{"formula": "KAsS2", "sg": "Cc", "xc": "hybrid DFT (HSE06)", "calculated minimum direct band gap [eV]": 3.09}
{"formula": "Li3Zn", "sg": "P-3m1", "case": "wavelength: 300, thickness: 10", "xc": "DFT (r2SCAN)", "plasma energy (minimum over polarisation directions) [eV]": 6.69, "R at 300 nm [%]": 74, "LSPR quality factor −ε′/ε″ (λ = 300 nm)": 1.78, "L*": 93, "CIELAB a*": 1, "b* component in CIE L*a*b* color space": 2}
{"formula": "delta′-dititanium nitride", "xc": "DFT (r2SCAN)", "ħω_p (r²SCAN) [eV]": 3.09, "line resistivity at 8 nm linewidth and 300 K (square cross-section, r2SCAN) [uOhm cm]": 50.7, "electrical resistivity due to phonon scattering at 77 K, calculated with Ziman's formula and the r2SCAN functional [uOhm cm]": 3.95, "temperature coefficient of the phonon-limited resistivity at room temperature in r2SCAN [% per K]": 0.42, "τ_Drude (300 K, r2SCAN) [fs]": 13.4, "electrical resistivity anisotropy ratio (max/min)": 1.32}
{"formula": "lithium hydrogen fluoride (LiHF2)", "sg": "I-4m2", "xc": "DFT (r2SCAN)", "heat of formation [eV per atom]": -2.42, "expt.": "LiHF2 (R-3m): formation enthalpy = -945.3 kJ/mol (298 K)"}
{"formula": "AlGa2N3", "sg": "Pmn21", "xc": "hybrid DFT (HSE06)", "heat of formation [eV per atom]": -0.86}
{"formula": "InNaSe2", "sg": "I-42d", "xc": "r2SCAN+rVV10", "mass density [g/cm^3]": 4.18, "signed distance to the hull of all other phases (positive above) [meV/atom]": 42, "E_coh [eV per atom]": 3.27}
{"formula": "ordered CsTe0.5Se1.5", "sg": "Cm", "xc": "r2SCAN+rVV10", "heat of formation [eV per atom]": -0.84}
{"formula": "CsSbO2", "sg": "P21/m", "xc": "HSE06+D3", "volume [Å3/atom]": 22.7}
{"formula": "ReVO6", "sg": "Pm", "xc": "DFT (r2SCAN)", "mass density [g/cm^3]": 5.34, "E_coh [eV per atom]": 5.58}
{"formula": "Pb3BaCl8", "sg": "Pm-3m", "xc": "r2SCAN+rVV10", "mass density [g/cm^3]": 4.96, "signed distance to the hull of all other phases (positive above) [meV/atom]": 36, "E_coh [eV per atom]": 3.66}
{"formula": "MgCa3Si2", "sg": "P21/m", "xc": "LAK", "volume [Å3/atom]": 25.0}
{"formula": "Mg4BaGe2", "sg": "P42/mnm", "xc": "r2SCAN+rVV10", "mass density [g/cm^3]": 3.76, "E_coh [eV per atom]": 2.91, "N(E_F) [per eV per atom]": 0.357}
{"formula": "Mn2Bi2Te5", "sg": "P-3m1", "xc": "r2SCAN+rVV10", "volume [Å3/atom]": 30.3}
{"formula": "Cd2BaP2", "sg": "P-3m1", "xc": "r2SCAN+rVV10", "remark": "without LO-TO splitting", "highest phonon wavenumber at q = 0 (without LO–TO splitting) [cm^-1]": 263, "expt.": "highest zone-centre phonon = 262 cm⁻¹ (powder, Raman)"}
{"formula": "Al7LiSi2N10", "sg": "P21", "xc": "DFT (r2SCAN)", "electron DOS mass [m₀]": 0.43, "lightest principal electron mass [m₀]": 0.34, "heaviest principal electron mass [m₀]": 1.27, "energy separation to the next conduction band at the CBM [eV]": 0.56, "hole density-of-states effective mass [m₀]": 11.00, "minimum eigenvalue of the hole effective-mass tensor [m₀]": 5.21}
{"formula": "rhodium orthovanadate (RhVO4)", "sg": "I41md", "xc": "derived from perturbation theory for the dielectric response (r2SCAN)", "highest principal index of refraction": 4.11, "largest principal Born effective charge of V [e]": 8.47}
{"formula": "CrB-type PtTh", "xc": "DFT (r2SCAN)", "line resistivity at 8 nm linewidth and 300 K (square cross-section, r2SCAN) [uOhm cm]": 24.8}
{"formula": "CaLiN", "sg": "P4/nmm", "xc": "rev-vdW-DF2", "volume [Å3/atom]": 11.9}
{"formula": "PdK2P2", "sg": "Cmcm", "xc": "r2SCAN+rVV10", "mass density [g/cm^3]": 3.19, "signed distance to the hull of all other phases (positive above) [meV/atom]": -64, "E_coh [eV per atom]": 3.30, "expt.": "density = 3.142 g/cm³ (K2PdAs2 type, X-ray)"}
{"formula": "CdZr", "sg": "P4/mmm", "xc": "DFT (r2SCAN)", "mass density [g/cm^3]": 7.68, "signed distance to the hull of all other phases (positive above) [meV/atom]": 59, "E_coh [eV per atom]": 3.47, "N(E_F) [per eV per atom]": 0.49}
{"formula": "SrGaSbO", "sg": "P63mc", "xc": "DFT (r2SCAN)", "mass density [g/cm^3]": 5.16, "signed distance to the hull of all other phases (positive above) [meV/atom]": -45, "E_coh [eV per atom]": 4.16}
{"formula": "La3Sb2Te", "sg": "Immm", "xc": "isotropic Eliashberg theory in PBEsol", "superconducting transition temperature from isotropic Eliashberg theory [K]": 0.0}
{"formula": "NbMgC2O5", "sg": "P-1", "xc": "r2SCAN+rVV10", "calculated minimum direct band gap [eV]": 2.06}
{"formula": "LiBeSb", "sg": "Pnma", "xc": "r2SCAN+rVV10", "net spin moment [μB per atom]": 0.00}